{"compound": "ReMoO₆ (rhenium molybdenum oxide)", "space_group": "Pmm2, #25", "method": "PBEsol", "mean atomic volume [Å³ per atom]": 13.5}
{"compound": "ordered Cd₀.₅Zn₀.₅S", "space_group": "P3m1, #156", "system": "+2% (0001) biaxial strain", "method": "Stillinger-Weber (force field)", "E(ε) − E(0) [meV atom⁻¹]": 8.379, "average in-plane stress (σxx + σyy)/2 (tensile > 0) [GPa]": 2.965}
{"compound": "ScNbO₄ (scandium niobium oxide)", "space_group": "P4̄m2, #115", "system": "20 GPa", "method": "PBE", "volume change [%]": -9.216}
{"compound": "BrCl₂CsPb", "space_group": "P4/mmm, #123", "system": "uniaxially strained by -2% along [100]", "method": "SCAN", "hole effective mass (harmonic mean over directions) [m_0]": 0.170}
{"compound": "YSc₂Al₂N₅ (yttrium scandium aluminum nitride)", "space_group": "R3m, #160", "method": "r2SCAN", "theoretical E_gap [eV]": 0.60}
{"compound": "Cs₂PdC₂ (cesium palladium carbide)", "space_group": "P3̄m1, #164", "measured": "volume = 29.02 Å³/atom (diffraction)", "method": "PET-OMat-S+D3(BJ) (machine-learned potential)", "mean atomic volume [Å³ per atom]": 29.2}
{"compound": "ZnSnO₂ (zinc tin oxide)", "system": "2D form", "method": "PBE", "ionization potential (IP) [eV]": 5.14}
{"compound": "PtTe2", "space_group": "P-3m1", "system": "-0.5% biaxial strain in the (10-10) plane", "measured": "unstrained PtTe2 (P-3m1): volume = 24.43 Å³/atom (diffraction)", "method": "MACE-MPA-0 (machine-learned potential)", "mean atomic volume [Å³ per atom]": 25.9}
{"compound": "intermetallic Al₂Cu", "space_group": "P3̄m1, #164", "measured": "Al2Cu (θ, I4/mcm): density = 4.36 g/cm³", "method": "PBE", "length of lattice vector a [Å]": 2.874, "cell parameter along the c axis [Å]": 6.200, "density [g/cc]": 4.401, "average nearest-neighbor distance ⟨dNN⟩ [Å]": 2.576}
{"compound": "Bi₂ScAlO₆ (bismuth scandium aluminum oxide)", "space_group": "P4/mmm, #123", "method": "r2SCAN", "theoretical E_gap [eV]": 1.41}
{"compound": "MgHgS2", "space_group": "P4/mmm", "method": "PBE", "bulk modulus B0 [GPa]": 71}
{"compound": "PbNbO₃ (lead niobium oxide)", "space_group": "Pm3̄m, #221", "method": "MACE-MPA-0 (machine-learned potential)", "mean atomic volume [Å³ per atom]": 14.0}
{"compound": "ordered Cd₀.₂Zn₀.₈Se", "space_group": "I4̄m2, #119", "system": "-2% (100) biaxial strain", "measured": "Cd0.2Zn0.8Se (alloy, zincblende, F-43m): band gap = 2.37 eV (film, 300 K, spectroscopic ellipsometry)", "method": "r2SCAN", "theoretical E_gap [eV]": 1.63}
{"compound": "ordered In₀.₅Ga₀.₅S", "system": "2D form, -0.5% in-plane biaxial strain", "method": "PBEsol", "average nearest-neighbor distance ⟨dNN⟩ [Å]": 2.428, "thickness between the outermost atoms [Å]": 4.944, "minimum distance from Ga to its nearest neighbors [Å]": 2.376, "first-shell Ga bond distance (max.) [Å]": 2.605}
{"compound": "Ni", "space_group": "Fm-3m", "system": "spins ferromagnetic", "measured": "Ni (Fm-3m): saturation moment per atom = 0.6 μB (bulk)", "method": "MS2", "magnetic moment per atom [Bohr magnetons per atom]": 0.79}
{"compound": "TaV₄Si₃ (tantalum vanadium silicide)", "space_group": "I4/mcm, #140", "method": "r2SCAN", "electronic DOS in a window of about ±0.4 eV centered on the Fermi energy [states/eV per atom]": 0.701}
{"compound": "CuPt-ordered InGaSb2", "space_group": "R3m", "system": "at 2 GPa", "method": "PBEsol", "volume change [%]": -3.874}
{"compound": "InGaNAs", "space_group": "R3m", "system": "+2% uniaxial strain along [0001]", "method": "PBE", "electronic DOS in a window of about ±0.2 eV centered on the Fermi energy [states/eV per atom]": 0.123, "E(ε) − E(0) [meV atom⁻¹]": 3.329, "uniaxial stress (tension positive) [GPa]": 2.694}
{"compound": "CaAl2HfO6", "space_group": "P4/mmm", "method": "revPBE", "CBM effective mass [m_0]": 0.61}
{"compound": "Al₃B₅N₈", "space_group": "C2, #5", "method": "HSE06@PBE", "theoretical E_gap [eV]": 4.35}
{"compound": "Mo₂SSe₂Te", "system": "2D form, +3% in-plane biaxial strain", "method": "PBE", "frequency of the lowest Γ-point optical mode (negative values denote imaginary frequencies) [cm⁻¹]": 92.04}
{"compound": "Cd₄Hg₂S₃Se₃", "space_group": "P3m1, #156", "method": "r2SCAN", "E_form [eV per atom]": -0.58}
{"compound": "OSW", "space_group": "P6̄m2, #187", "method": "optB88-vdW", "mean atomic volume [Å³ per atom]": 14.8}
{"compound": "Al₃As₂GaP₂", "space_group": "Pm, #6", "system": "uniaxially strained by +1.6% along [001]", "method": "PBEsol", "frequency of the lowest Γ-point optical mode (negative values denote imaginary frequencies) [cm⁻¹]": 71.34}
{"compound": "TiTe2", "system": "sheet", "method": "PBE", "work function φ [eV]": 4.84}
{"compound": "Cd₅SSe₅Zn", "space_group": "Cm, #8", "system": "+2.4% strain along [010], no Poisson relaxation", "method": "PBE", "CBM effective mass [m_0]": 0.06}
{"compound": "V₃Te₄ (vanadium telluride)", "space_group": "P6₃/m, #176", "method": "MACE-MPA-0 (machine-learned potential)", "remark": "doubtful: it relaxed to a cell whose proportions differ from the given one's by over 8%", "bulk modulus B0 [GPa]": 30}
{"compound": "ordered MnS₀.₅Se₀.₅", "space_group": "R3̄m, #166", "system": "+1.5% (0001) biaxial strain", "method": "PBE", "mean atomic volume [Å³ per atom]": 18.5}
{"compound": "Al2Se3", "space_group": "P-3m1", "system": "+2.4% uniaxial strain along [1-100]", "method": "PBE+D3(BJ)", "E(ε) − E(0) [meV atom⁻¹]": 4.378, "uniaxial stress (tension positive) [GPa]": 2.732}
{"compound": "rock-salt RbF", "space_group": "Fm-3m", "method": "RPBE", "remark": "doubtful", "hole effective mass (harmonic mean over directions) [m_0]": 3.499}
{"compound": "hcp Co", "space_group": "P6₃/mmc, #194", "system": "-4.5% (0001) biaxial strain", "method": "PBE", "remark": "without LO-TO splitting", "highest optical phonon frequency at Γ [cm⁻¹]": 233}
{"compound": "ZrScInC", "space_group": "P-6m2", "system": "-3% biaxial strain in the (10-10) plane", "method": "r2SCAN", "electronic DOS in a window of about ±0.2 eV centered on the Fermi energy [states/eV per atom]": 0.533, "average in-plane stress (σxx + σyy)/2 (tensile > 0) [GPa]": -8.011}